[PBEsol] orthorhombic NiGe (Pnma), (100) surface, 10.8 Å film: N(E) within ~0.2 eV of E_F = 0.463 states/eV per atom
[LDA] La-Sc compound La3Sc (P63/mmc, #194), (0001) surface plane, 14.2 Å film: theoretical bandgap = 0.00 eV
[r2SCAN] HfZrTi2Ge2Si6 (C2): ρ_calc = 6.013 g cm⁻³, avg. NN distance r_NN = 2.606 angstrom, cell parameter a = 8.793 angstrom, b lattice parameter = 8.561 angstrom, unit-cell parameter c = 4.984 angstrom, β (conventional cell) = 90.13 deg
[LDA] wurtzite carborundum, v(C)× center, 48-atom cell: net spin magnetic moment per cell = 0.012 μ_B, largest single-site spin moment (m_max) = 0.001 μ_B
[r2SCAN+rVV10] PdTiMoS6 (Cm), sheet, 1 layer (remark: doubtful): work function = 5.82 eV
[PBE] YB6 (yttrium hexaboride) (Pm-3m, #221), v(Y)× center, 28-atom cell, B-rich (remark: doubtful: it includes the strain energy of another functional's geometry): ΔE_f = -0.02 eV
[HSE06@PBE] YInAl2O6 (yttrium indium aluminum oxide) (R3, #146): theoretical bandgap = 4.85 eV
[MS2] CaNiGeH (P4/nmm), (100) surface, 3.9 Å film: N(E) within ~0.2 eV of E_F = 0.501 states/eV per atom
[PBE] Y-Nb-Pd compound YNbPd (I4mm, #107), (110) surface plane, 4.6 Å film: N(E) within ~0.2 eV of E_F = 1.100 states/eV per atom
[PBEsol] In3GaAl2N6 (indium gallium aluminum nitride) (P1, #1), v(In)× center (site 3 of 3), 24-atom cell (remark: doubtful: it relaxed to a cell whose proportions differ from the given one's by over 8%): theoretical width of the largest electronic gap close to E_F = 0.208 eV, theoretical HOMO-LUMO energy gap ΔE_HL = 0.000 eV
[PBE] Sr2AuC (strontium gold carbide) (Cmcm, #63) (remark: doubtful: it includes the strain energy of another functional's geometry): ΔE_f = 0.18 eV atom⁻¹
[PET-MAD-S 1.6 (machine-learned potential)] ScZr2CN2 (P3m1, #156): c44 = 150.9 GPa, Voigt-Reuss-Hill Poisson ratio ν_VRH = 0.201
[PBE] GaAl3O6 (gallium aluminum oxide) (R3, #146), v(Al)× center (site 2 of 3), 40-atom cell: net spin magnetic moment per cell = 3 μ_B, largest single-site spin moment (m_max) = 0.462 μ_B
[r2SCAN+D3(BJ)] BiSbSeTe2 (P21/m, #11): theoretical direct band gap = 0.367 eV
[PBEsol] MgO2 (magnesium dioxide) (Pa-3, #205), v(Mg)× center, 24-atom cell, Mg-rich (remark: doubtful: it includes the strain energy of another functional's geometry): ΔE_f = 8.06 eV
[PBEsol] SnSi3Ge4 (P-43m): ρ_calc = 4.481 g cm⁻³, avg. NN distance r_NN = 2.441 angstrom, cell parameter a = 5.676 angstrom, average nearest-neighbor distance around Si (CN = 4) = 2.422 angstrom, average nearest-neighbor distance around Sn (CN = 4) = 2.572 angstrom
[PBEsol] Pd (palladium), (111) surface plane, 11.2 Å film: work function = 5.35 eV; vs expt.: work function 5.55 eV ((111) face)
[PBE] CdCuAl4O8 (cadmium copper aluminum oxide) (F-43m, #216) (remark: doubtful: it includes the strain energy of another functional's geometry): mixing energy relative to CuAl2O4 and CdAl2O4 in the Fd-3m structure = 15.77 meV per atom
[LDA] GaSb (gallium(III) antimonide) (remark: doubtful: it includes the strain energy of another functional's geometry): ΔE_f = -0.13 eV atom⁻¹; vs expt.: formation enthalpy -41.8 kJ/mol (298 K)
[PBEsol] Ag-Cd compound AgCd (P-6m2, #187), (11-20) surface plane, 10.5 Å film: avg. NN distance r_NN = 2.837 angstrom, geometric slab thickness excluding atomic radii = 9.103 angstrom, shortest interatomic distance d_min = 2.800 angstrom
[PBEsol] Ga3PAs2 (Pmn21, #31), (100) surface plane, 5.9 Å film: theoretical direct band gap = 0.752 eV
[MS2] Tl-In-Bi compound TlInBi2 (Pmma, #51), Mg(In) center, 25% Mg: N(E) within ~0.4 eV of E_F = 0.495 states/eV per atom
[PBEsol] MgZnSe2 (P3m1), (11-20) surface, 8.2 Å film: EA = 3.66 eV
[PBEsol] TiNbC2 (titanium niobium carbide) (R-3m, #166), Zr(Ti) center, 1 in 7: N(E) within ~0.4 eV of E_F = 0.312 states/eV per atom
[PET-MAD-S 1.6 (machine-learned potential)] Pb4SnSeTeS3 (Imm2): volume per atom = 28.6 Å³/atom
[HSE06] Cs6Cl5Br (Cmmm): theoretical width of the largest electronic gap close to E_F = 6.175 eV, theoretical HOMO-LUMO energy gap ΔE_HL = 6.175 eV
[MACE-MPA-0 (machine-learned potential)] BaSrBiCl (barium strontium bismuth chloride) (P4/mmm, #123), v(Bi)× center, 32-atom cell, from the pure elements: ΔE_f = 2.25 eV
[PBEsol] Au (gold), slab model of the (111) surface, about 12 Å thick: cell parameter a = 2.886 angstrom, avg. NN distance r_NN = 2.884 angstrom
[HSE06@PBE] SnPtS2Se2 (C2/m, #12), 2D slab, 2 layers: EA = 4.67 eV
[PW91] InGa3Al2N6 (indium gallium aluminum nitride) (P3m1, #156), v(N)× center (site 4 of 6), 36-atom cell (remark: doubtful): net spin magnetic moment per cell = 1 μ_B
[HSE06@PBE] Al3InPAs3 (Pm, #6), Ga(Al) center (next to 4 As), 1 in 12: theoretical width of the largest electronic gap close to E_F = 2.146 eV, theoretical HOMO-LUMO energy gap ΔE_HL = 2.146 eV
[HSE06@PBE] In4AlGaP4As2 (Cm): theoretical bandgap = 1.10 eV